{"formula": "TlMo3Se3", "sg": "#176", "xc": "derived from a Pourbaix diagram (r²SCAN+rVV10, with tabulated energies of ions and oxides)", "worst-case Pourbaix instability ΔG_pbx normalised per molybdenum atom (pH = 0, E = −0.2 to 0.2 V) [eV]": 0.88}